| Crystal | Symmetry | Case | Theory | Theoretical bandgap energy [eV] | experiment |
|---|---|---|---|---|---|
| SnSSe | #156 | - | PBE0@PBE | 1.90 | SnSSe (alloy, P-3m1): band gap 1.59 eV (nanostructure, diffuse reflectance) |
| alpha-CuInSe2 (110) surface | - | 4.1 Å thin film | HSE06 hybrid DFT | 2.26 | bulk CuInSe2 (chalcopyrite, I-42d): band gap 1.04 eV (single crystal, 300 K, spectroscopic ellipsometry) |
| SrCaTi2O6 (100) surface | #121 | 8.1 Å thin film | DFT (PBEsol) | 2.49 | - |
| CuPt-ordered AlGaAs2 | R3m | (11-20) surface, 12.2 Å film | DFT (PBE) | 1.01 | - |
| GeSi3 (11-20) surface | #160 | H-terminated 11.6 Å slab | DFT (PBEsol) | 0.82 | - |
| HfZrBr4Cl4 | #3 | - | HSE06@PBE | 4.37 | - |
| hexagonal La2O3 | P-3m1 | (0001) surface, 6.2 Å film | revPBE | 3.89 | bulk La2O3 (P-3m1): band gap 6.0 eV (indirect, approximate) |
| InGaAsSb (11-20) surface | #160 | 4.3 Å thin film | DFT (PBE) | 1.41 | - |